Simulation summary

| Formula | Symmetry | System | Theory | Result | expt. |
|---|---|---|---|---|---|
| CdHgSeTe | P3m1 | (11$\bar{2}$0) surface, 6.8 Å thick layer | PBEsol+D3(BJ) | ionization potential 5.4 eV | - |
| Ga$_2$Al$_3$P$_3$As$_2$ | Cm | - | PET-OMAD-S (machine-learned potential) | bulk modulus 75 GPa | - |
| WSi$_2$ | - | thin (0001)-oriented layer, thickness t ≈ 9 Å | DFT-PBE | lattice constant a 4.615 Å; lattice constant b 7.993 Å; mean distance to the nearest neighbour 2.496 Å; height between the outermost atoms 6.781 Å | - |
| anti-CdI2-type Ti$_2$O | P$\bar{3}$m1 | - | DFT-PBEsol | density of states within about 0.4 eV of the Fermi level 0.435 states/eV per atom | - |
| CdZnSeTe | R3m | - | PET-OMat-S (machine-learned potential) | volume 30 Å³ per atom | - |
| NiH | Fm-3m | (001) surface, 11.2 Å film | DFT-r2SCAN | work function 4.8 eV | - |
| RuIr | R$\bar{3}$m | (11$\bar{2}$0) surface, 8.1 Å thick layer | PW91 | surface energy 3.1 J/m² | - |
| WAlN$_2$ | P3m1 | (11$\bar{2}$0) surface, 4.5 Å thick layer | DFT-PBEsol | density of states within about 0.2 eV of the Fermi level 0.249 states/eV per atom | - |
| GaAl$_2$N$_3$ | P3m1 | neutral point defect V$_{Al}$ (site 4 of 4), 48 atoms per supercell | DFT-PBE | net spin moment of the cell 2.915 μB; largest spin moment on one atom 0.442 μB | - |
| In | Im$\bar{3}$m | point defect Bi$_{In}$, 1 out of 32 | DFT-PBEsol | substitution energy 0.0 eV | - |
| CrBr$_3$ | R$\bar{3}$ | - | r2SCAN+rVV10 | volume 26 Å³ per atom | volume = 25.74 Å³/atom (diffraction) |
| HfSiC2 | Cm | - | DFT-PBEsol | energy of formation -0.1 eV per atom | - |
| spinel LiTi2O4 | Fd-3m | B substituting for O, 6.25% B | DFT (LDA) | density of states within about 0.4 eV of the Fermi level 0.178 states/eV per atom | - |
| Zn$_5$SSe$_3$Te | Imm2 | neutral point defect V$_{Zn}$ (site 2 of 5), relative to the pure elements, supercell of 30 atoms | PET-MAD-S 1.6 (machine-learned potential) | defect formation energy 2.6 eV | - |
| Pb$_3$CdSn$_2$Se$_6$ | Cmmm | - | PET-OMat-S (machine-learned potential) | energy of formation -0.5 eV per atom | - |
| AgCuAl$_3$ | P3m1 | (11$\bar{2}$0) surface, 6.4 Å thick layer | DFT-PBE | work function 4.4 eV | - |